an optimally tuned hybrid with spin-orbit coupling predicts that NaIrSe2 in P63/mmc has a calculated electronic band gap of 1.3 eV. As measured, YVO4 (I41/amd) has a bulk modulus of 138 GPa. r²SCAN+U predicts that zircon-type YVO<sub>4</sub> has a bulk modulus of 139 GPa. Experimentally, MgGeN2 (Pna21) has a band gap of 4.28 eV (film, optical transmittance). DD-r²SCANH with spin-orbit coupling gives orthorhombic MgGeN<sub>2</sub> in Pna2<sub>1</sub>, no. 33 a calculated electronic band gap of 4.9 eV. G₀W₀@r²SCAN (with r²SCAN's spin-orbit coupling added) gives Cs<sub>2</sub>SnBr<sub>2</sub>Cl<sub>4</sub> in I4/mmm, no. 139 a calculated lowest direct G₀W₀ quasiparticle gap including SOC of 4.69 eV and a calculated difference between the direct and fundamental band gaps (G0W0+SOC) of 0.00 eV. r²SCAN predicts that Mg<sub>4</sub>SiS<sub>6</sub> in Cc, no. 9 has a calculated density of 2.22 g cm⁻³, an E<sub>compound</sub> − E<sub>competing</sub> phases of 44 meV atom⁻¹ and a cohesive energy of 4.07 eV per atom. r²SCAN gives Zr<sub>4</sub>BeB<sub>3</sub>N<sub>2</sub> in R3m, no. 160 a calculated density of 6.34 g cm⁻³, an E<sub>compound</sub> − E<sub>competing</sub> phases of 53 meV atom⁻¹, a cohesive energy of 6.73 eV per atom and a DOS(E<sub>F</sub>) of 0.29 per eV per atom. HSE06 predicts that CuGaGe<sub>2</sub>Te<sub>6</sub> in C222, no. 21 has a calculated electronic band gap of 0.5 eV. r²SCAN predicts that CsLa2ZnTe4I in I4/mcm has a volume per atom of 36 Å³/atom. HSE06 predicts that WMo<sub>2</sub>O<sub>6</sub> in P-31m, no. 162 has a magnetic moment of 0.0 Bohr magnetons per atom. Experiment gives MgSe (rock-salt, Fm-3m) an electronic permittivity of 5.95. r²SCAN predicts that wurtzite MgSe in P63mc has an electronic contribution to the dielectric constant from r2SCAN of 4.24. r²SCAN+rVV10 with the gap of HSE06, with independent particles predicts that KGaTe2 in C2 has a film extinction coefficient at 248 nm of 1.44 and a refractive index n of the film at 248 nm of 2.86. r²SCAN+rVV10 gives YAlS<sub>3</sub> in Ama2, no. 40 a magnetic moment of 0.0 Bohr magnetons per atom. an optimally tuned hybrid (PBE-based) gives Bi2OSe2 in P4/nmm a tuned short-range Fock exchange fraction α of 22.9 % and a Wannier spread Ω of the orbital used for tuning of 3.72 Å². PBEsol gives LaNiGe<sub>3</sub> in I4mm, no. 107 a bulk modulus of 103 GPa. HSE06 predicts that ordered BiTa<sub>1.5</sub>Nb<sub>1.5</sub>S<sub>6</sub> in P-62m, no. 189 (temperature: 300) (remark: k-mesh untested) has a HSE06 BTE lattice thermal conductivity κ<sub>L</sub> in the best-conducting direction at 300 K of 11.00 W/mK, a κ<sub>L</sub>,avg (300 K, isotopically pure, BTE, HSE06) of 8.29 W/mK, a κ<sub>ph</sub>(300 K) along a from HSE06 Boltzmann transport calculations of 11.00 W/mK, a lattice thermal conductivity κ<sub>b</sub> at 300 K from HSE06 BTE calculations of 11.00 W/mK and a κ<sub>L</sub>,c (300 K, BTE, HSE06) of 2.67 W/mK. In experiments on GaSb (sphalerite, F-43m), the band gap is 0.72 eV. HSE06 gives GaSb in Pbam a calculated electronic band gap of 0.9 eV.